{"formula": "MgZr3N", "sg": "Pmmm", "xc": "DFT-r2SCAN", "a [Å]": 3.330, "cell parameter along the b axis [Å]": 4.427, "length of lattice vector c [Å]": 6.490, "mass density [g cm⁻³]": 5.416, "mean distance to the closest neighbouring atom [Å]": 2.435, "minimum first-shell coordination distance d_min of Zr [Å]": 2.213}
{"formula": "Ga₃AsSb₂", "sg": "Cmc2₁, #36", "xc": "DFT-r2SCAN", "a [Å]": 4.215, "cell parameter along the b axis [Å]": 21.87, "length of lattice vector c [Å]": 6.951, "mass density [g cm⁻³]": 5.469, "mean distance to the closest neighbouring atom [Å]": 2.526}
{"formula": "Li₂BeSi", "sg": "F4̄3m, #216", "xc": "DFT-r2SCAN", "a [Å]": 5.720, "mass density [g cm⁻³]": 1.809, "mean distance to the closest neighbouring atom [Å]": 2.477}
{"formula": "NbMo₅PtAl", "sg": "Pmm2, #25", "xc": "DFT-r2SCAN", "a [Å]": 4.995, "cell parameter along the b axis [Å]": 5.005, "length of lattice vector c [Å]": 5.000, "mass density [g cm⁻³]": 10.56, "mean distance to the closest neighbouring atom [Å]": 2.539}
{"formula": "Ag₂HgCl₂Br₂", "sg": "C2, #5", "xc": "DFT-r2SCAN", "a [Å]": 8.433, "cell parameter along the b axis [Å]": 11.46, "length of lattice vector c [Å]": 5.987, "mass density [g cm⁻³]": 5.146, "mean distance to the closest neighbouring atom [Å]": 2.581, "angle β between the conventional lattice vectors a and c [degrees]": 133.8}
{"formula": "AgAl₇", "sg": "P4/mmm, #123", "xc": "DFT-r2SCAN", "a [Å]": 4.010, "length of lattice vector c [Å]": 8.041, "mass density [g cm⁻³]": 3.810, "mean distance to the closest neighbouring atom [Å]": 2.835}
{"formula": "gallium orthotantalate", "sg": "C2/m, #12", "xc": "DFT-r2SCAN", "a [Å]": 12.49, "cell parameter along the b axis [Å]": 3.803, "length of lattice vector c [Å]": 6.599, "mass density [g cm⁻³]": 7.008, "mean distance to the closest neighbouring atom [Å]": 1.888, "angle β between the conventional lattice vectors a and c [degrees]": 107.9}
{"formula": "Cd₂MgHg₂ZnS₆", "sg": "Cm, #8", "case": "-3% biaxial strain in the (001) plane", "xc": "DFT-r2SCAN", "a [Å]": 14.68, "cell parameter along the b axis [Å]": 3.956, "length of lattice vector c [Å]": 10.02, "mass density [g cm⁻³]": 5.362, "mean distance to the closest neighbouring atom [Å]": 2.437, "minimum first-shell coordination distance d_min of Hg [Å]": 2.512}
{"formula": "Sb₂S₂Te", "sg": "C2/m, #12", "xc": "rVV10", "a [Å]": 7.129, "cell parameter along the b axis [Å]": 4.120, "length of lattice vector c [Å]": 9.818, "mass density [g cm⁻³]": 5.164, "mean distance to the closest neighbouring atom [Å]": 2.830, "Sb–neighbour distance averaged over the 3 closest atoms [Å]": 2.737}
{"formula": "Sr₆S₅Se", "sg": "C2/m, #12", "xc": "DFT-r2SCAN", "a [Å]": 7.449, "cell parameter along the b axis [Å]": 12.90, "length of lattice vector c [Å]": 7.448, "mass density [g cm⁻³]": 3.764, "mean distance to the closest neighbouring atom [Å]": 3.013, "angle β between the conventional lattice vectors a and c [degrees]": 109.5}
{"formula": "InGeTe₃", "sg": "P3̄1m, #162", "xc": "r2SCAN+D3(BJ)", "a [Å]": 7.144, "length of lattice vector c [Å]": 7.227, "mass density [g cm⁻³]": 5.928, "mean distance to the closest neighbouring atom [Å]": 2.628, "Ge–neighbour distance averaged over the 4 closest atoms [Å]": 2.532}
{"formula": "Mg₂AgZn₂Hg", "sg": "C2/m, #12", "case": "+1.5% biaxial strain in the (001) plane", "xc": "DFT-PBEsol", "a [Å]": 9.341, "cell parameter along the b axis [Å]": 5.245, "length of lattice vector c [Å]": 5.499, "mass density [g cm⁻³]": 7.381, "mean distance to the closest neighbouring atom [Å]": 2.803, "minimum first-shell coordination distance d_min of Mg [Å]": 3.099}
{"formula": "K₃Ag₃As₂", "sg": "R3̄m, #166", "measured": "a = 5.99, c = 21.35 Å (diffraction)", "xc": "DFT-r2SCAN", "a [Å]": 5.972, "length of lattice vector c [Å]": 21.46, "mass density [g cm⁻³]": 4.440, "mean distance to the closest neighbouring atom [Å]": 2.899}
{"formula": "Sr4GeTeI2", "sg": "P2/m", "case": "+1.5% uniaxial strain along [100]", "xc": "DFT-r2SCAN", "a [Å]": 8.428, "cell parameter along the b axis [Å]": 4.729, "length of lattice vector c [Å]": 8.353, "mass density [g cm⁻³]": 4.260, "mean distance to the closest neighbouring atom [Å]": 3.230, "minimum first-shell coordination distance d_min of I [Å]": 3.510}
{"formula": "TiNbCu₄", "sg": "Immm, #71", "xc": "DFT-r2SCAN", "a [Å]": 4.249, "cell parameter along the b axis [Å]": 5.068, "length of lattice vector c [Å]": 7.365, "mass density [g cm⁻³]": 8.269, "mean distance to the closest neighbouring atom [Å]": 2.480, "Nb–neighbour distance averaged over the 14 closest atoms [Å]": 2.730}
{"formula": "1T-vanadium(IV) selenide", "case": "-0.8% biaxial strain in the (0001) plane", "measured": "unstrained VSe2 (P-3m1): a = 3.361, c = 6.101 Å (X-ray diffraction)", "xc": "r2SCAN+D3(BJ)", "a [Å]": 3.374, "length of lattice vector c [Å]": 6.124, "mass density [g cm⁻³]": 5.746, "mean distance to the closest neighbouring atom [Å]": 2.484, "minimum first-shell coordination distance d_min of Se [Å]": 2.484, "maximum distance from Se to its first-shell neighbors [Å]": 2.484}